First-principles data

formula, symmetry, case, functional, remark, result, experimental value
YSc₂AlN₄, Cm, Cm order with 54% unlike pairs, DFT-PBEsol, -, calculated band gap 0.30 eV, -
Hg4Se3Te, Cm, -, Stillinger-Weber (force field), without LO-TO splitting, highest zone-center phonon frequency 211 cm-1, -
FeCo2Ni, Cmmm, -, EAM (force field), -, bulk modulus 162 GPa, -
Na₂O, Pn-3m, on the lattice of Ag2O, DFT-PBEsol, -, elastic constant C11 48.93 GPa; elastic constant C12 70.50 GPa; elastic constant C44 6.80 GPa, -
AuAg, P-6m2, -, DFT-PBE, -, volume 18.0 Å³/atom, -
HfPtSe₄, P2/m, +1% uniaxial strain along [001], PBE+rVV10L, doubtful: the gap is so narrow that the bands may be crossed or inverted, calculated band gap 0.06 eV, -
Be₁₂Ta, I4/mmm, -, DFT-PBEsol, -, density 4.281 g/cm³; mean distance to the nearest neighbour 2.163 Å; mean distance from the Ta site to its 20 nearest neighbours 2.680 Å, "density 4.18 g/cm³ (tetragonal, theoretical density)"
GaAlAsSb, Pmm2, -, hybrid DFT (HSE06), "doubtful: the step to a band edge, which was taken from another method's bands, may not hold here", calculated smallest direct gap 1.054 eV, -
Sb₂Te₃, R-3m, +4.5% uniaxial strain along [11-20], PBE+D3, -, volume 33.4 Å³/atom, "unstrained Sb2Te3 (R-3m): volume 31.97 Å³/atom (302 K, diffraction)"
InNbO₄, Cmmm, -, DFT-PBEsol, -, lattice constant a 6.763 Å; lattice constant b 6.979 Å; lattice constant c 3.135 Å; density 6.099 g/cm³; mean distance to the nearest neighbour 2.001 Å; shortest distance from Nb to its first shell of neighbours 1.953 Å, -
Si₃N₂P₂, P2₁/m, on the lattice of Ge3N2P2, DFT-PBEsol, -, mean distance to the nearest neighbour 1.937 Å; mean distance from the Si site to its first shell of neighbours 1.893 Å, -
AlB₂N₃, Cm, "+2% uniaxial strain along [001], other dimensions held", GW (G0W0 from PBE), -, calculated smallest direct gap 4.606 eV, -